- SiO2 (P6222): GGA-PBE (remark: doubtful) reciprocal of the direction-averaged inverse hole effective mass 3.021 m₀
- trigonal Hf3N6Nb2Zr (P3m1): GGA-PBEsol mean density of states in a window of roughly ±0.4 eV centred on EF 0.343 states/eV per atom
- trigonal N2NbTa (P-3m1): GGA-PBEsol lattice constant a 2.949 Å, unit-cell edge length c 11.07 Å, theoretical density 12.02 g/cm^3, average nearest-neighbour interatomic distance 2.190 Å, smallest first-neighbour distance of tantalum 2.187 Å, distance from tantalum to the furthest atom in its first coordination sphere 2.199 Å
- wurtzite BN, +1.6% biaxial strain in the (10-10) plane, other dimensions held: GGA-PBEsol lowest q = 0 optical phonon frequency ν_opt (minus sign if imaginary) 464.2 cm⁻¹, ε∞ (isotropic average) 4.682 [experiment: unstrained BN (phase not stated): electronic permittivity 4.5 (optical dielectric constant)]
- trigonal Mo3S3Se5W (P3m1), +2.4% biaxial strain in the (0001) plane, other dimensions held: PBE+D3(BJ) CBM effective mass 0.78 m₀
- orthorhombic CuHgMgO3 (Pmm2), at 12 GPa: MACE-MPA-0 (machine-learned potential) atomic volume 10.8 Å³ per atom
- L10 FePt: GGA-PBEsol (remark: without LO-TO splitting) highest phonon wavenumber at q = 0 (without LO–TO splitting) 239 cm⁻¹
- beta-N4Si3 (P63/m), -2.4% biaxial strain in the (0001) plane: GGA-PBEsol (remark: without LO-TO splitting) highest phonon wavenumber at q = 0 (without LO–TO splitting) 1077 cm⁻¹ [experiment: unstrained N4Si3 (P63/m): highest zone-centre phonon 1047 cm⁻¹ (Raman)]